Simulation summary

[rev-vdW-DF2] As10Te3 in R-3m, at a pressure of 6 GPa: theoretical band gap Eg = 0.00 eV
[r²SCAN] Zr3Ir2Cu in Cmmm, -1.5% uniaxial strain along [001]: theoretical band gap Eg = 0.00 eV
[rev-vdW-DF2] SbSe in Imm2, under biaxial strain of -1.5% in the (010) plane: theoretical band gap Eg = 0.00 eV
[HSE06] ordered CsRbTe0.5Se0.5 in P2_1/m: theoretical band gap Eg = 2.63 eV
[AM05] MgZn4O5 in Immm: theoretical band gap Eg = 1.39 eV [experiment: Mg0.2Zn0.8O (wurtzite, P63mc): band gap = 3.58 eV (film, 300 K, UV-Vis transmittance and reflectance)]
[TM] Al4BAs4Sb in R3m, cell parameters taken from Ga4BAs4Sb: theoretical band gap Eg = 0.00 eV
[r²SCAN] PtNi2Pb4 in R-3m, on the lattice of PtNi2Sn4: theoretical band gap Eg = 0.00 eV
[AM05] Ta4MoRuC2N4 in Cm: theoretical band gap Eg = 0.00 eV
[PBEsol+DMFT] full-Heusler MnCo2Sn, under biaxial strain of +1% in the (111) plane: theoretical band gap Eg = 0.00 eV
[HSE06] UGeS in P4/nmm: theoretical band gap Eg = 0.00 eV
[r²SCAN] BaFeS2O8 in P-3m1, +0.75% axial strain in the [0001] direction: theoretical band gap Eg = 0.82 eV
[HSE06] SrMn3O4 in Cmmm: theoretical band gap Eg = 0.00 eV
[LDA] Ir2Te in P6_3/mmc: theoretical band gap Eg = 0.00 eV
[r²SCAN] Al2Ti2O7 in C2/c, at a pressure of 6 GPa: theoretical band gap Eg = 3.87 eV
[HSE06+D3(BJ)] BiSb3S3Te3 in Pm: theoretical band gap Eg = 0.42 eV
[r²SCAN] RbAlBiH in R3m: theoretical band gap Eg = 1.08 eV